{"compound": "Al1 Bi1 O6 Sr2", "space_group": "P21/c, no. 14", "method": "HSE06", "calculated least direct gap [eV]": 2.47, "calculated band gap with spin-orbit coupling [eV]": 2.51}
{"compound": "Al5As3S3", "space_group": "Pmc21", "method": "HSE06", "calculated least direct gap [eV]": 3.42}
{"compound": "Ca2 Ga1 Lu3 O12 Si2", "space_group": "I41/acd, no. 142", "method": "HSE06", "calculated least direct gap [eV]": 5.46}
{"compound": "TlDyP2Se6", "space_group": "P21", "method": "HSE06", "remark": "4f levels left out", "calculated least direct gap [eV]": 2.33, "calculated band gap with spin-orbit coupling [eV]": 2.04, "lab value": "band gap = 2.03 eV (powder, diffuse reflectance)"}
{"compound": "Cd2 Mg1 Te3", "space_group": "Cmc21, no. 36", "method": "HSE06", "calculated least direct gap [eV]": 2.20}
{"compound": "Al1 La1 O6 Sr1 Ti1", "space_group": "P4mm, no. 99", "method": "HSE06", "calculated least direct gap [eV]": 3.57}
{"compound": "Al5 As9 Be2 Si2", "space_group": "C2, no. 5", "method": "r2SCAN", "calculated least direct gap [eV]": 0.87, "calculated band gap with spin-orbit coupling [eV]": 0.76}
{"compound": "In2Ga2V2O11", "space_group": "P321", "method": "HSE06", "calculated least direct gap [eV]": 4.66, "calculated band gap with spin-orbit coupling [eV]": 4.55}
{"compound": "cubic perovskite KUO3", "method": "HSE06", "calculated least direct gap [eV]": 3.77}
{"compound": "Mn4 S5 V1", "space_group": "I4/m, no. 87", "method": "HSE06", "calculated least direct gap [eV]": 2.81}
{"compound": "Cu1 K1 S4 Sc2", "space_group": "R3m, no. 160", "method": "HSE06", "calculated least direct gap [eV]": 2.55, "density [g/cm³]": 3.22}
{"compound": "Cu3 Ga2 O12 Rh2 Y1", "space_group": "Pn-3, no. 201", "method": "HSE06", "calculated least direct gap [eV]": 1.23, "calculated band gap with spin-orbit coupling [eV]": 1.12}
{"compound": "CdZn3O4", "space_group": "P-43m", "method": "HSE06", "calculated least direct gap [eV]": 1.90, "density [g/cm³]": 5.98, "energy above competing phases [meV/atom]": 41, "lab value": "CdZn3O4 (alloy, P63mc): band gap = 2.46 eV (film, near-band-edge luminescence)"}
{"compound": "yttrium zirconate pyrochlore", "method": "HSE06", "calculated least direct gap [eV]": 4.47}
{"compound": "As12 Sn3 Sr14", "space_group": "R3, no. 146", "method": "HSE06", "calculated least direct gap [eV]": 1.51, "calculated band gap with spin-orbit coupling [eV]": 1.46}
{"compound": "Al1 As1 S1 Zn1", "space_group": "Pmn21, no. 31", "method": "HSE06", "calculated least direct gap [eV]": 2.52, "calculated band gap with spin-orbit coupling [eV]": 2.49}
{"compound": "Hf1 Mg1 Ni1 O10 Ti3", "space_group": "P2/m, no. 10", "method": "HSE06", "calculated least direct gap [eV]": 3.55, "density [g/cm³]": 5.00, "energy above competing phases [meV/atom]": 42}
{"compound": "Cs1 Cu1 Lu2 Se3 Te1", "space_group": "Cmc21, no. 36", "method": "HSE06", "calculated least direct gap [eV]": 1.70, "calculated band gap with spin-orbit coupling [eV]": 1.37}
{"compound": "Ca2GaSbO6", "space_group": "R-3", "method": "HSE06", "calculated least direct gap [eV]": 4.41, "calculated band gap with spin-orbit coupling [eV]": 4.26}
{"compound": "SrAg2GeS4", "space_group": "P3221", "method": "HSE06+D3", "calculated least direct gap [eV]": 2.63, "calculated band gap with spin-orbit coupling [eV]": 2.43, "density [g/cm³]": 4.63, "energy above competing phases [meV/atom]": 40, "lab value": "SrAg2GeS4 (tetragonal): band gap = 1.73 eV; SrAg2GeS4 (tetragonal, I-42m): density = 4.688 g/cm³ (calculated from X-ray cell)"}
{"compound": "Co1 I2 Lu1 Sb1 Sc1", "space_group": "R3m, no. 160", "method": "HSE06", "calculated least direct gap [eV]": 1.47, "calculated band gap with spin-orbit coupling [eV]": 0.99}
{"compound": "As1 Ga1 Si1", "space_group": "Cmc21, no. 36", "method": "HSE06", "calculated least direct gap [eV]": 1.43, "calculated band gap with spin-orbit coupling [eV]": 1.27}
{"compound": "Mg2 N2 Sr1", "space_group": "P-3m1, no. 164", "method": "HSE06", "calculated least direct gap [eV]": 2.95, "density [g/cm³]": 3.83, "energy above competing phases [meV/atom]": -22}
{"compound": "Ga15 La8 O36 Tl1", "space_group": "Pm, no. 6", "method": "r2SCANh", "calculated least direct gap [eV]": 3.83, "calculated band gap with spin-orbit coupling [eV]": 3.84, "density [g/cm³]": 6.06, "energy above competing phases [meV/atom]": 97}
{"compound": "Ac2 Ag1 Li1 O4", "space_group": "P21, no. 4", "method": "HSE06", "calculated least direct gap [eV]": 3.33, "calculated band gap with spin-orbit coupling [eV]": 3.06}
{"compound": "As2 Ca1 Mn2", "space_group": "P-3m1, no. 164", "method": "HSE06", "calculated least direct gap [eV]": 2.14}
{"compound": "InS", "space_group": "R3m", "method": "HSE06", "calculated least direct gap [eV]": 1.66, "calculated band gap with spin-orbit coupling [eV]": 1.66, "lab value": "InS (Pnnm): smallest direct gap = 2.44 eV (single crystal, 300 K, optical measurements); InS (β, orthorhombic, Pnnm): band gap = 2.07 eV (indirect)"}
{"compound": "C1 N1 Th1", "space_group": "C2/m, no. 12", "method": "HSE06", "calculated least direct gap [eV]": 2.91, "calculated band gap with spin-orbit coupling [eV]": 2.29}
{"compound": "tantalum(V) oxide", "space_group": "C2/c, no. 15", "method": "HSE06", "calculated least direct gap [eV]": 4.45, "density [g/cm³]": 7.62, "energy above competing phases [meV/atom]": -124, "lab value": "Ta2O5 (Amm2): band gap = 4.0 eV (powder, diffuse reflectance); Ta2O5 (phase not stated): density = 8.2 g/cm³ (printed as specific gravity)"}
{"compound": "Cu2CdSnSeS3", "space_group": "Cm", "method": "HSE06", "calculated least direct gap [eV]": 0.97, "calculated band gap with spin-orbit coupling [eV]": 0.95}
{"compound": "O6 Si1 V4", "space_group": "Pnma, no. 62", "method": "r2SCAN+U", "calculated least direct gap [eV]": 2.42}
{"compound": "Ca1 O4 Pu1", "space_group": "C2/m, no. 12", "method": "HSE06", "calculated least direct gap [eV]": 1.92, "density [g/cm³]": 7.74, "energy above competing phases [meV/atom]": 124}